## (110) Ge₄C surface [C2/m], thickness t = 7.2 Å
DFT (PBEsol) results
near-Fermi-level density of states (DOS, window half-width ≈ 0.2 eV): 0.199 states/eV per atom

## Pt4Ni [I4/m]
HISS results
maximum local spin moment: 1.495 Bohr magnetons

## (112̄0) ScZrPSe surface [R3m], thickness t = 9.2 Å
v2-sregTM results
near-Fermi-level density of states (DOS, window half-width ≈ 0.2 eV): 0.633 states/eV per atom

## Zr₅Pb₃As [P6₃/mcm], substitutional Zn impurity at the As site, 1/4 substitution
r2SCAN+SOC results
near-Fermi-level density of states (DOS, window half-width ≈ 0.4 eV): 0.542 states/eV per atom

## Co2NiB [C2], Cu substituting for Ni, 1 in 8
PET-OMat-S (machine-learned potential) results
energy of substitution: 0.5 eV

## Ce₄Rh₁₂Si [Im3̄m], neutral vacancy on the Rh sublattice (12-fold site), 34-atom supercell
DFT (PBEsol) results
near-Fermi-level density of states (DOS, window half-width ≈ 0.4 eV): 0.978 states/eV per atom

## As2O3, sheet
r2SCAN meta-GGA results
computed maximum gap around the Fermi energy: 4.219 eV
computed energy separation between the highest filled and lowest empty states: 4.219 eV

## Zr3Ga7 [C2/m]
PET-OMat-S (machine-learned potential) results
G_Hill: 54.39 GPa
polycrystalline Young's modulus (Hill): 136.4 GPa
VRH Poisson's ratio: 0.254
longitudinal wave velocity of the polycrystalline aggregate: 4.831 km s⁻¹
aggregate shear-wave velocity V_S: 2.773 km s⁻¹
θ_D from elastic constants: 350.7 K

## Al3PAs2 [C2]
HSE06 hybrid DFT results
length of lattice vector a: 12.55 Å
lattice constant b: 5.609 Å
unit-cell edge length c: 7.941 Å
mass per unit volume: 3.279 g/cc
nearest-neighbor distance averaged over all atoms: 2.407 Å
β angle of the conventional unit cell: 108.4 degrees

## V₂MoPd, slab model of the (110) surface, approx. thickness 11 Å, Zn instead of the outermost Pd
DFT (PBEsol) results
nearest-neighbor distance averaged over all atoms: 2.538 Å
thickness between the outermost atoms: 8.788 Å
nearest-neighbour separation between a substitutional atom and the host film: 2.690 Å

## (101̄0) Ni₃Cu₂Ga surface [P3̄m1], thickness t = 10.3 Å
DFT (PBEsol) results
E_vac − E_F: 4.8 eV

## ZrNiCuAl [F4̄3m], substitutional Ga impurity at the Al site, 1/8 substitution
r2SCAN+rVV10+SOC results
energy of substitution: 0.2 eV

## TiMn₂O₆ [P3̄1m]
PBEsol+U results
remark: not the ground state; doubtful
average electron effective mass: 0.98 m0

## Hg2SiTe4 [I-42m], neutral Si vacancy, 35-atom cell, from the pure elements
DFT-LDA results
remark: doubtful: it includes the strain energy of another functional's geometry
E_form: 2.9 eV

## B2 PtAl [Pm-3m], (110) surface, 10.8 Å film
DFT (PBEsol) results
E_vac − E_F: 4.8 eV

## Ti₂Nb₃Ru₅ [C2/m]
r2SCAN meta-GGA results
length of lattice vector a: 13.68 Å
lattice constant b: 4.350 Å
unit-cell edge length c: 5.376 Å
mass per unit volume: 9.604 g/cc
nearest-neighbor distance averaged over all atoms: 2.644 Å
β angle of the conventional unit cell: 108.0 degrees

## W₃Mo₈ [C2/m], substitutional Ta impurity at the Mo site (site 4 of 4), 1/24 substitution
DFT (PBEsol) results
near-Fermi-level density of states (DOS, window half-width ≈ 0.4 eV): 0.573 states/eV per atom

## Ni₂Si [P6̄2m]
DFT (PBEsol) results
average volume per atom: 11 A^3/atom
expt.: Ni2Si (P63/mmc): volume 10.51 Å³/atom (diffraction)

## U₂ReAl₃ [P6₃/mmc]
rVV10 results
E_form: -0.3 eV per atom

## Re₂SSeTe₂ [P1̄], nanosheet, 2-layer
HSE06+D3(BJ) results
computed energy gap: 1.5 eV

## In₃Al₂NP₄ [Cm], neutral Li at an interstitial site, relative to the pure elements, supercell of 30 atoms
BLYP+D3 results
remark: doubtful: it includes the strain energy of another functional's geometry
E_form: 0.0 eV

## (112̄0) Ag₃Cu₂Al₃ surface [R3m], thickness t = 5.7 Å
DFT (PBEsol) results
near-Fermi-level density of states (DOS, window half-width ≈ 0.2 eV): 0.369 states/eV per atom

## L21 NbCo₂Al
rSCAN results
near-Fermi-level density of states (DOS, window half-width ≈ 0.4 eV): 0.244 states/eV per atom
spin polarization P close to the Fermi level: 93.50 %
maximum local spin moment: 1.151 Bohr magnetons
expt.: ordered moment 0.67 μB (for Co)

## (010) Mg₄La₂IrRh surface [Amm2], thickness t = 10.4 Å
PET-OMAD-S (machine-learned potential) results
surface energy σ: 0.9 J/m^2

## dehydroxylated pyrophyllite (Al₂Si₄O₁₁) [P1̄]
HSE06+D3 results
length of lattice vector a: 5.188 Å
lattice constant b: 5.190 Å
unit-cell edge length c: 9.568 Å
mass per unit volume: 2.558 g/cc
nearest-neighbor distance averaged over all atoms: 1.626 Å
mean interlayer spacing ⟨d⟩: 9.399 Å
expt.: a = 5.191 Å (powder X-ray diffraction, on the paper's own axes)

## Ta8Nb [I4/mmm], (110) surface, 20.9 Å film
HSE06 hybrid DFT results
computed energy gap: 0.0 eV

## (100) Pb₅SSe₃Te surface [I4mm], thickness t = 8.7 Å
rMS-RPBEl results
CBM depth below vacuum: 3.4 eV

## VPt₃Se₅Te₃ [P3m1], substitutional In impurity at the Pt site (site 3 of 3), 1/9 substitution
rVV10 results
energy of substitution: 0.6 eV

## Cd₄Hg₂Se₅Te [P3m1], neutral vacancy on the Te sublattice, 48-atom supercell
HSE06 hybrid DFT results
computed maximum gap around the Fermi energy: 0.823 eV
computed energy separation between the highest filled and lowest empty states: 0.823 eV

## InGa₅N₅As [Cm], substitutional Si impurity at the Ga site (site 2 of 5), 1/15 substitution
HSE06 hybrid DFT results
near-Fermi-level density of states (DOS, window half-width ≈ 0.4 eV): 0.055 states/eV per atom

## Rb2CdFCl3 [Immm], Ba substituting for Rb, 1 in 10
r2SCAN+rVV10+SOC results
remark: doubtful: it includes the strain energy of another functional's geometry
energy of substitution: -0.7 eV

## KVS₂O₈ [C2/m], neutral Cu at an interstitial site, relative to the pure elements, supercell of 36 atoms
r2SCAN meta-GGA results
E_form: 1.9 eV